Computed values

We ran rVV10 on L12 CrPt3 (No. 221) and found that its cell volume per atom is 15.4 Å³/atom. Measurements on it find a volume of 14.52 Å³/atom (diffraction).
When A15 Ta3Au ((001)-plane biaxial strain: -1%) is calculated with TM, the cell volume per atom is 17.3 Å³/atom. In experiments on unstrained Ta3Au (Pm-3n), the volume is 17.78 Å³/atom (diffraction).
We ran PBEsol on cubic NbCoNiAl (No. 216) and found that its cell volume per atom is 12.9 Å³/atom.
We ran TPSS on eitelite Na2MgC2O6 and found that its cell volume per atom is 10.8 Å³/atom. As measured, it has a volume of 10.52 Å³/atom (diffraction).
When trigonal BaSn2Te3 (No. 164) is calculated with PET-OMAD-S (machine-learned potential), the cell volume per atom is 34.9 Å³/atom.
When 9R-barium metasilicate is calculated with r2SCAN, the cell volume per atom is 11.8 Å³/atom.
When trigonal IrCu2 (No. 164) is calculated with BEEF-vdW, the cell volume per atom is 13.3 Å³/atom.
When tetragonal Rb3AgMg4Sb4 (No. 107) is calculated with MS-B86bl, the cell volume per atom is 34.8 Å³/atom.
When hexagonal LiAuGe2 (No. 187) is calculated with HSE06, the cell volume per atom is 34.1 Å³/atom.
When InAl3P2Sb2 (Cm) is calculated with LDA, the cell volume per atom is 25.1 Å³/atom.
When Ba2ScNaO4 (P4/mmm) is calculated with SCAN+rVV10, the cell volume per atom is 18.5 Å³/atom.
When tetragonal ZrPdAg (No. 129) is calculated with HSE06, the cell volume per atom is 18.3 Å³/atom.
When Ra2LaAsO6 (Fm-3m) is calculated with SOGGA, the cell volume per atom is 15.0 Å³/atom.
We ran PBEsol on SnPtS2Se2 (C2) and found that its cell volume per atom is 23.7 Å³/atom.
We ran vdW-DF2 on tetragonal Ba2ScAsS2O4 (No. 139) and found that its cell volume per atom is 18.3 Å³/atom.
When GeSi3 (P3m1) is calculated with WC, the cell volume per atom is 20.7 Å³/atom.
When monoclinic Pb3Zn2SeSTe3 (No. 8) is calculated with r2SCAN, the cell volume per atom is 32.2 Å³/atom.
When SnTe3 (P4/mmm) is calculated with r2SCAN, the cell volume per atom is 32.3 Å³/atom.
We ran HSE06 on rhombohedral Cd4PbTe5 (No. 160) and found that its cell volume per atom is 37.6 Å³/atom.
We ran r2SCAN on MgTaCo2 (P4/mmm) (+0.8% biaxial strain in the (001) plane) and found that its cell volume per atom is 14.5 Å³/atom.
When tetragonal TaVMoRu (No. 99) is calculated with LDA, the cell volume per atom is 14.5 Å³/atom.
We ran LDA on Ti2CP (P63/mmc) and found that its cell volume per atom is 12.0 Å³/atom.
We ran rMS-RPBEl on TiHfGaAl (Pmmm) and found that its cell volume per atom is 17.2 Å³/atom.
When tetragonal RhSn2 (No. 140) ((001)-plane biaxial strain: +1%) is calculated with r2SCAN+D3(BJ), the cell volume per atom is 19.6 Å³/atom. Experiment gives unstrained RhSn2 (I4/mcm) a volume of 19.37 Å³/atom (diffraction).